At the HSE level, BeAgVO4 in I-4 shows a computed smallest direct gap of 3.945 eV.

According to DD-r²SCANH, TaPtIn in F-43m has a computed smallest direct gap of 1.431 eV.

At the LDA level, HfZrO4 in Pc (+1% biaxial strain in the (001) plane) shows a computed smallest direct gap of 4.031 eV.

According to HSE, Ba2SrH3O3Br3 in R3 ([11-20] axis strained by +2%, remaining dimensions unchanged) has a computed smallest direct gap of 5.436 eV.

Experimentally, AgAlSe2 (chalcopyrite, I-42d) has a band gap of 2.55 eV. At the RS-DDH level, silver aluminum diselenide in P42/m shows a computed smallest direct gap of 4.160 eV.

At the DD-RSH-CAM level, Ca2AuO2Br in R-3m (-4.5% biaxial strain in the (0001) plane, other dimensions held) shows a computed smallest direct gap of 4.741 eV.

According to GLLB-SC, BeMgCd2Te4 in P-42m (+1.6% equibiaxial strain in (001), other strain components zero) has a computed smallest direct gap of 2.425 eV.

In experiments on unstrained CdS (P63mc), the band gap is 2.41 eV. At the TM level, rock-salt cadmium(II) sulfide in Fm-3m (+2% isotropic strain within the (111) plane) shows a computed smallest direct gap of 1.708 eV.

At the MS0 level, Sc2SSe2 in Immm (-1.5% isotropic strain within the (001) plane) shows a computed smallest direct gap of 1.346 eV.

At the HSE level, CuHg2BS4 in I-4 ([100] axis strained uniaxially by -0.75%) shows a computed smallest direct gap of 1.328 eV, an energy relative to the unstrained cell of 0.209 meV/atom and a uniaxial stress, positive in tension of -0.471 GPa.

At the HSE level, dipotassium disulfide in Immm shows a computed smallest direct gap of 2.976 eV.

In the lab, unstrained TeO2 (alpha-TeO2 (paratellurite), P41212) shows a smallest direct gap of 3.79 eV (powder, diffuse reflectance spectroscopy). According to HISS, tellurium dioxide in C2 (-3% isotropic strain within the (100) plane) has a computed smallest direct gap of 5.092 eV.

At the GW (G₀W₀@PBEsol) level, post-perovskite calcium tin oxide ([100] axis strained uniaxially by -2%) shows a computed smallest direct gap of 4.478 eV.

According to LDA, LuBS3 in C2/m (constrained to the LaBS3 lattice) has a computed smallest direct gap of 1.634 eV.

At the HSE level, Mg2PbSnSe4 in P2/m (constrained to the Mg2PbSnS4 lattice) shows a computed smallest direct gap of 0.534 eV.

At the M11-L level, Ga3PAs2 in P63mc shows a computed smallest direct gap of 1.151 eV.

According to HSE, Fr2NbOF5 in I4mm ([100] axis strained by -4.5%, remaining dimensions unchanged) has a computed smallest direct gap of 6.204 eV.

At the ωB97X level, Sc2CdO4 in R3m (constrained to the Sc2ZnO4 lattice) shows a computed smallest direct gap of 9.078 eV.

According to HSE, K3Au2Br in P4/mmm has a computed smallest direct gap of 2.193 eV.

When MgSiN2 (Pna21) is measured, the smallest direct gap is 6.35 eV (film, optical transmittance). At the LDA level, chalcopyrite magnesium silicon nitride in I-42d (+1% isotropic strain within the (001) plane) shows a computed smallest direct gap of 3.547 eV.

At the HSE06+D3 level, Sr2TeI2 in P-3m1 (+1% biaxial strain in the (0001) plane) shows a computed smallest direct gap of 4.147 eV, an energy relative to the unstrained cell of 0.776 meV/atom and a mean in-plane stress, positive in tension of 0.356 GPa.

At the DSH level, CsLaTe2 in R3m shows a computed smallest direct gap of 3.348 eV.

According to HISS, ordered Na0.5Li1.5BF5 in C2/m (+1% equibiaxial strain in (001), other strain components zero) has a computed smallest direct gap of 10.81 eV, an energy relative to the unstrained cell of 0.709 meV/atom and a mean in-plane stress, positive in tension of 0.992 GPa.

At the r²SCAN level, ordered In0.4Ga0.2Al0.4N in R3m shows a computed smallest direct gap of 1.204 eV.

According to SCAN, Sc2SSeTe in P21/m has a computed smallest direct gap of 0.994 eV.

At the B3LYP level, Cu2ZnTiS2Se2 in Fmm2 shows a computed smallest direct gap of 1.919 eV.

As measured, InP (F-43m) has a band gap of 1.35 eV (sphalerite, at Γ). At the QSGW level, zinc-blende InP in F-43m shows a computed smallest direct gap of 1.548 eV.

According to r²SCAN+rVV10, Mg5ZnTe6 in P-31m ([0001] axis strained uniaxially by +1%) has a computed smallest direct gap of 0.366 eV.

According to GGA-PBEsol, BeCd3S2Se2 in R3m (+1% equibiaxial strain in (10-10), other strain components zero) has a computed smallest direct gap of 0.735 eV.

In the lab, SrHfO3 (Pnma) shows a band gap of 6.1 eV (film, spectroscopic ellipsometry). According to DD-RSH-CAM, strontium hafnate in R-3c has a computed smallest direct gap of 7.037 eV.

At the optB86b-vdW level, TeSe2 in C2/m ([001] axis strained uniaxially by -1%) (remark: doubtful: it relaxed to a cell whose proportions differ from the given one's by over 8%) shows a computed smallest direct gap of 0.283 eV.

At the r²SCAN level, Na2KPS4 in I-42m (on the lattice of Na2TlPS4) shows a computed smallest direct gap of 2.977 eV.